Computed values

When titanium nickel boride (Ti2Ni6B) (Fm-3m, no. 225) is calculated with DFT-PBEsol, the density of states N(E) averaged over approximately EF ± 0.2 eV is 1.382 states/eV per atom.

When GeLu2Se (R-3m, no. 166) is calculated with DFT-r2SCAN, the crystal density is 8.930 g/cm³, the average nearest-neighbor distance ⟨dNN⟩ is 2.825 Å, the lattice constant a is 4.030 Å, the unit-cell edge length c is 19.89 Å and the ⟨d⟩ from the Ge site to its 6 NNs is 2.792 Å.

Experimentally, Cu2GeS4Sr (trigonal) has a band gap of 2.8 eV. We ran DFT-HSE06 on Cu2GeS4Sr (I-42m, no. 121) and found that its computed electronic band gap is 2.11 eV.

As measured, Rh (Fm-3m) has a volume of 13.75 Å³/atom (diffraction). We ran PET-OMat-S (machine-learned potential) on Rh (Im-3m, no. 229) and found that its cell volume per atom is 14.5 Å3/atom.

We ran SCAN0 on MgHg3Se4 (C2/m) and found that its computed electronic band gap is 1.45 eV.

When CdI2O2Sn2 (C2/m, no. 12) (on the lattice of Pb2CdO2I2) is calculated with DFT-HSE06, the computed Eg^dir is 2.484 eV.

When BaPt2P (I41/amd) (+1.5% biaxial strain in the (110) plane) is calculated with DFT-PBEsol, the density of states N(E) averaged over approximately EF ± 0.2 eV is 0.344 states/eV per atom, the E_strain is 3.839 meV atom⁻¹ and the average in-plane stress (tensile positive) is 1.617 GPa.

When CS2 (Cmce) (+3% biaxial strain in the (010) plane) is calculated with rVV10, the cell volume per atom is 25.3 Å3/atom.

We ran DFT-HSE06 on tungsten titanium tin selenide (WTiSn2Se8) (C2/m, no. 12) and found that its density of states N(E) averaged over approximately EF ± 0.4 eV is 0.343 states/eV per atom.

We ran HSE03 on radium chromium sulfide (RaCrS2) (P4/nmm, no. 129) (spins alternating (110) planes) (remark: doubtful: it includes the strain energy of another functional's geometry) and found that its E − E(FM start) is 23.11 meV per Cr atom.

We ran DFT-HSE06 on Cd5Al2 (I4/mmm) (at 2.5 GPa) and found that its computed electronic band gap is 0.00 eV.

In the lab, unstrained LuVO4 (I41/amd) shows a volume of 12.80 Å³/atom (298 K, diffraction). When scheelite-type LuVO4 (I41/a) (+1.6% uniaxial strain along [100]) is calculated with PET-OMat-S (machine-learned potential), the cell volume per atom is 11.6 Å3/atom.

When ordered K2Na0.5Li0.5BP2 (Cm, no. 8) (at 3 GPa) is calculated with DFT-r2SCAN, the lattice constant a is 11.64 Å, the unit-cell edge length b is 4.768 Å, the unit-cell edge length c is 11.58 Å, the crystal density is 1.972 g/cm³, the average nearest-neighbor distance ⟨dNN⟩ is 2.331 Å and the distance from boron to the closest atom in its first coordination shell is 1.750 Å.

When Al2Cl2SSe (Pm, no. 6) is calculated with PET-OMAD-S+D3(BJ) (machine-learned potential), the shear modulus (VRH average) is 14.72 GPa, the E_Hill is 37.67 GPa and the ν_VRH is 0.279.

When ordered GaP0.4As0.4Sb0.2 (R3m, no. 160) is calculated with DFT-PBEsol, the cell volume per atom is 22.8 Å3/atom.

We ran DFT (LDA) on MoVTe4 (P-3m1) and found that its density of states N(E) averaged over approximately EF ± 0.4 eV is 0.461 states/eV per atom, its spin polarization near EF is -4.23 % and its largest local magnetic moment (spin contribution) is 0.544 Bohr magnetons.